Simulation summary

Crystal	Symmetry	System	Functional	Remark	Result	expt.
(11-20)-oriented trigonal AsGa<sub>2</sub>N surface	P3m1, no. 156	7.1 Å thick	r2SCAN	-	average distance from each atom to its closest neighbor 2.031 Å; geometric slab thickness excluding atomic radii 6.627 Å; shortest interatomic contact 1.864 Å	-
(010)-oriented orthorhombic MgO<sub>2</sub>Zn surface	Pmc2<sub>1</sub>, no. 26	17.0 Å thick	HSE06@PBE	-	computed direct gap E<sub>g</sub>,dir 3.731 eV	MgO2Zn (alloy, P63mc): band gap 4.5 eV (film)
Ta2W2Mo	Fmm2	(010) surface, 4.6 Å film	PBEsol	-	γ<sub>surf</sub> 3.07 J/m^2	-
rhombohedral MgSe<sub>2</sub>Sr	R-3m, no. 166	biaxial ε<sub>∥</sub> = -1.5% in (0001) ∥ {111}_cubic	HSE06@PBE	-	computed largest gap near E<sub>F</sub> 3.364 eV; computed gap between the highest occupied and lowest unoccupied levels 3.364 eV	-
monoclinic Al<sub>2</sub>As<sub>3</sub>Ga	Cc, no. 9	-	PBEsol+D3(BJ)	doubtful: it includes the strain energy of another functional's geometry	ΔE<sub>f</sub> -0.35 eV atom⁻¹	-
skippenite (Bi<sub>2</sub>Se<sub>2</sub>Te)	R-3m, no. 166	2D form, 2L	PBE+D3(BJ)	-	energy of cleavage 0.43 J/m^2	-
tetragonal GeO<sub>8</sub>SiZr<sub>2</sub>	I-4, no. 82	Ta<sub>Zr</sub> center (site 1 of 2), 1 in every 4 substituted	PBEsol	-	a-axis length 4.806 Å; lattice parameter c 10.37 Å; average distance from the dopant site to its 8 nearest neighbors 2.157 Å; atomic volume change ΔΩ/Ω<sub>0</sub> -1.204 %	-
beta-GaS	P63/mmc	sheet, 1 layer	PET-OMat-S+D3(BJ) (machine-learned potential)	-	energy of cleavage 0.29 J/m^2	-
Nb	-	(001) film, about 10 Å thick, with Ta for the outermost Nb	PBEsol	-	average distance from each atom to its closest neighbor 2.756 Å; thickness between the outermost atoms 7.832 Å; shortest interatomic distance between a substituted site and the remainder of the film 2.726 Å	-
PtNi3	-	(111) film, about 8 Å thick	PBE	-	magnetic moment per atom 0.64 μB per atom	-
Co2NiSi6	P-3m1	(11-20) surface, 5.7 Å film	PBE	-	computed E<sub>gap</sub> 0.00 eV	-
Cr2F3Cl3	R3	sheet, 1 layer	rev-vdW-DF2	-	energy of cleavage 0.20 J/m^2	-
2H-tungsten ditelluride	-	2D form, number of layers: 1	PBE+rVV10L	-	E<sub>vac</sub> − E<sub>VBM</sub> 4.74 eV	-
tetragonal CuO (cupric oxide)	P4<sub>2</sub>/mmc, no. 131	(101) face, 5.0 Å thick	PBE	-	E<sub>vac</sub> − E<sub>F</sub> 5.65 eV	CuO (C2/c): work function 5.34 eV (photoemission)
(11-20)-oriented hexagonal AsBeNa surface	P6<sub>3</sub>/mmc, no. 194	3.8 Å thick	PBE	-	γ<sub>surf</sub> 0.89 J/m^2	-
(10-11)-oriented ilmenite sodium antimonate surface	-	9.0 Å thick	PBE	-	electron affinity χ 4.41 eV	-
Si	C2/m	neutral Si vacancy (site 2 of 4), 48-atom cell, from the pure elements	SCC-DFTB (tight binding)	doubtful	formation energy E<sub>f</sub> 4.62 eV	-
(100)-oriented rutile ruthenium dioxide surface	-	8.9 Å thick	PBEsol	-	E<sub>vac</sub> − E<sub>F</sub> 5.65 eV	RuO2 (P42/mnm): work function 5.1 eV
monoclinic PtSe<sub>2</sub>Te<sub>2</sub>Ti	Cm, no. 8	-	r2SCAN+D3(BJ)	-	computed E<sub>gap</sub> 0.00 eV	-
monoclinic Bi<sub>4</sub>S<sub>3</sub>Se<sub>3</sub>	P2/m, no. 10	-	LDA	-	V/N 26.1 Å³/atom	-
tetragonal Be<sub>2</sub>CaGe<sub>2</sub>	P4/nmm, no. 129	-	PBEsol	-	electronic density of states near the Fermi level (within about 0.4 eV) 0.142 states/eV per atom	-
rhombohedral LiGaS<sub>2</sub> (lithium thiogallate)	R3m, no. 160	neutral Ga<sub>i</sub> center, 28-atom cell, μ<sub>i</sub> = μ<sub>i</sub>(pure element)	PBE+D3(BJ)	doubtful: it includes the strain energy of another functional's geometry	formation energy E<sub>f</sub> 1.08 eV	-
hexagonal WO<sub>2</sub> (tungsten dioxide)	P6<sub>3</sub>/mmc, no. 194	neutral W<sub>i</sub> center, calculated in a cell of 24 atoms	revTPSS	doubtful: the moment doesn't fit the electron count, so bands are partly filled on this k-mesh	total spin moment per cell 0.608 Bohr magnetons; largest local spin magnetic moment μ<sub>spin</sub> 0.957 Bohr magnetons	-
(110)-oriented beta-gallium nitride surface	-	4.8 Å thick	PBEsol	-	electron affinity χ 4.34 eV	GaN (P63mc): electron affinity 4.11 eV (n-type)
wurtzite ZnO	P63mc	(10-10) surface, 14.2 Å film	r2SCAN	-	E<sub>vac</sub> − E<sub>VBM</sub> 5.87 eV	ionisation energy 7.82 eV ((10-10) face)
TiNbInC	P-6m2	N substituting for C, 1 in 8	PBE	-	electronic density of states near the Fermi level (within about 0.4 eV) 0.410 states/eV per atom	-
(11-20)-oriented trigonal AlInN<sub>4</sub>Y<sub>2</sub> surface	P3m1, no. 156	3.6 Å thick	HSE06@PBE	-	E<sub>vac</sub> − E<sub>VBM</sub> 4.47 eV	-
WC-type NbN	P-6m2	(11-20) surface, 7.3 Å film	LDA	-	computed E<sub>gap</sub> 0.00 eV	bulk NbN (Fm-3m): band gap 0 eV (a metal, no gap)
monoclinic Al<sub>3</sub>As<sub>4</sub>Ga<sub>2</sub>Sb	Cm, no. 8	-	PBEsol	-	a-axis length 7.078 Å; lattice parameter b 4.087 Å; lattice parameter c 16.86 Å	-
monoclinic AlAs<sub>2</sub>In<sub>4</sub>P<sub>3</sub>	Cm, no. 8	neutral In<sub>As</sub> center (site 2 of 2), calculated in a cell of 30 atoms	r2SCAN	doubtful: the moment doesn't fit the electron count, so bands are partly filled on this k-mesh	total spin moment per cell 0.667 Bohr magnetons; largest local spin magnetic moment μ<sub>spin</sub> 0.061 Bohr magnetons	-
rhombohedral In<sub>2</sub>SSe	R3m, no. 160	-	PBE+D3(BJ)	-	ΔE<sub>f</sub> -0.53 eV atom⁻¹	-
orthorhombic InNa<sub>3</sub>O<sub>2</sub>	Pmmm, no. 47	neutral v<sub>O</sub> center (next to 2 In and 4 Na), 24-atom cell, μ<sub>i</sub> = μ<sub>i</sub>(pure element)	PBE	-	formation energy E<sub>f</sub> 1.40 eV	-